{"formula": "GaB2N2P", "sg": "I-4m2", "xc": "AM05", "calculated E_g^dir [eV]": 0.829}
{"formula": "AlAs", "case": "+1.5% uniaxial strain along [001]", "experiment": "unstrained AlAs (F-43m): smallest direct gap = 3.02 eV (300 K)", "xc": "PBE0", "calculated E_g^dir [eV]": 3.456}
{"formula": "2H-SiC", "case": "+1.6% biaxial strain in the (11-20) plane, other dimensions held", "experiment": "unstrained SiC (3C, F-43m): smallest direct gap = 6.0 eV (298 K)", "xc": "GW (G0W0@PBEsol)", "calculated E_g^dir [eV]": 4.937}
{"formula": "AlBAs2", "sg": "P3m1, #156", "xc": "DFT (LDA)", "calculated E_g^dir [eV]": 0.378}
{"formula": "ordered Ga0.5Al0.5Sb", "sg": "P-4m2, #115", "xc": "DFT-PBEsol", "calculated E_g^dir [eV]": 0.489}
{"formula": "CuAu-ordered Ga2PAs", "sg": "P-4m2", "case": "-2% biaxial strain in the (001) plane", "experiment": "GaP0.5As0.5 (alloy, F-43m): smallest direct gap = 2.04 eV (polycrystal, 1e+17 carriers per cm³, 300 K, electroreflectance)", "xc": "DFT-HSE06", "calculated E_g^dir [eV]": 2.094}
{"formula": "SrBi2O6", "sg": "P-31m, #162", "case": "on the lattice of SrSb2O6", "xc": "HSE06@PBE", "calculated E_g^dir [eV]": 3.636}
{"formula": "fluorite CdF2", "sg": "Fm-3m, #225", "case": "-3% uniaxial strain along [001]", "experiment": "unstrained CdF2 (Fm-3m): smallest direct gap = 8.7 eV", "xc": "HSE06@PBE", "calculated E_g^dir [eV]": 5.615}